[OFR2] V (Pm-3n): volume per atom = 13 A^3/atom [experiment: V (Im-3m): volume 13.86 Å³/atom (diffraction)]